Computed values

formula; space group; method; remark; result; experiment
Na₂H₂S₃O₁₀F₂; P2₁2₁2; r²SCAN+rVV10; -; "crystal density 2.24 g/cm³; E_compound − E_competing phases 24 meV per atom; atomization energy per atom 4.10 eV/atom"; -
CsRu₂P₂; I4/mmm; r²SCAN; -; "crystal density 5.74 g/cm³; E_compound − E_competing phases -95 meV per atom; atomization energy per atom 4.75 eV/atom; DOS(EF) 0.45 per eV per atom"; -
YFe₄Pd₂; P4₂/mnm; r²SCAN; -; enthalpy of formation -0.2 eV/atom; -
sodium thioantimonate (Na₃SbS₄); R3c; PBE; -; V/N 24 Å3/atom; Na3SbS4 (P-421c): volume 23.39 Å³/atom (diffraction)
perovskite lutetium manganite; -; r²SCAN; -; V/N 11 Å3/atom; LuMnO3 (P63cm): volume 11.96 Å³/atom (293 K, diffraction)
Cs3MnCl6; P21/c; PBE; -; V/N 36 Å3/atom; -
cubic ReO3; Pm-3m; r²SCAN; -; V/N 13 Å3/atom; volume 13.02 Å³/atom (diffraction)
BiOF; P4/mmm; PBE; -; V/N 16 Å3/atom; BiOF (P4/nmm): volume 14.57 Å³/atom (diffraction)
GeReF₈; Amm2; r²SCAN+rVV10; -; "maximum atomic magnetic moment μ_max 1.30 μB; saturation magnetisation μ_0M_s 0.00 T; energy advantage of parallel spin alignment over the best alternative arrangement -176 meV per magnetic atom"; -
Li₅GaS₄; P2₁/m; r²SCAN; -; net magnetic moment μ 0.0 μB per atom; -
FeOsO4; I41md; HSE06; -; calculated energy gap 1.3 eV; -
szomolnokite (FeSO₄·H₂O); -; r²SCAN; -; calculated smallest direct band-gap energy Eg,dir 1.35 eV; -
KTiF₄; Cmcm; r²SCAN; -; "crystal density 2.87 g/cm³; E_compound − E_competing phases -21 meV per atom; atomization energy per atom 5.03 eV/atom"; -
CeNi3RhB; P6/mmm; r²SCAN; the magnetic order is undecided; net magnetic moment μ 0.1 μB per atom; -
Sr₂LuTaO₆; P2₁/m; r²SCAN; -; net magnetic moment μ 0.0 μB per atom; -
Cs₂AgTaS₄; C2; HSEsol; -; net magnetic moment μ 0.0 μB per atom; -
PbBiTe₄; P-3m1; r²SCAN+rVV10; -; net magnetic moment μ 0.0 μB per atom; -
Zr₃Co; Cmcm; PBE; -; "G 34 GPa; Young's modulus E 93 GPa"; -
MgMnV2O6; P1; r²SCAN; -; "maximum atomic magnetic moment μ_max 3.83 μB; saturation magnetisation μ_0M_s 0.81 T; energy advantage of parallel spin alignment over the best alternative arrangement 3.6 meV per magnetic atom"; -
Rb2BeTe2; Ibam; HSE06; -; calculated smallest direct band-gap energy Eg,dir 3.30 eV; -
anti-Ruddlesden-Popper Ca4Sb2O; I4/mmm; r²SCAN; -; "crystal density 3.90 g/cm³; E_compound − E_competing phases -71 meV per atom; atomization energy per atom 4.18 eV/atom"; -
VFe₃; P4₂/mnm; r²SCAN; -; calculated energy gap 0.0 eV; -
Sr₂PtO₂; I4/mmm; HSE06; -; enthalpy of formation -2.1 eV/atom; -
Mg2ZnF6; P42/mnm; r²SCAN; -; V/N 11 Å3/atom; -
VNiB; P-62m; r²SCAN; -; "crystal density 7.06 g/cm³; atomization energy per atom 5.69 eV/atom; DOS(EF) 0.45 per eV per atom"; -
half-Heusler NbRuSb; -; HSE06; -; calculated smallest direct band-gap energy Eg,dir 2.33 eV; -
Mg₂Zr₄VN₈; I4/mmm; r²SCAN; -; enthalpy of formation -1.5 eV/atom; -
low-temperature trivanadium pentoxide; -; r²SCAN+U; -; "crystal density 4.69 g/cm³; E_compound − E_competing phases -13 meV per atom"; density 4.73 g/cm³
Cs₂Co₂O₅; P-3c1; a learned potential, on a structure that the potential relaxed and DFT didn't; -; "MLIP-relaxed volume (no DFT relaxation) 22.84 Å3/atom; MLFF formation energy E_form of the MLFF-optimised structure without DFT re-optimisation -1.174 eV/atom; energy relative to competing phases from a machine-learning potential, on a geometry optimized with the potential but not with DFT 215 meV per atom"; -
Na₃MgMnO₅; Cm; r²SCAN; -; net magnetic moment μ 0.2 μB per atom; -
KCrVO₆; P2₁; r²SCAN+U; -; V/N 20 Å3/atom; -
Cs₂RbI₃; Cmcm; HSEsol; -; net magnetic moment μ 0.0 μB per atom; -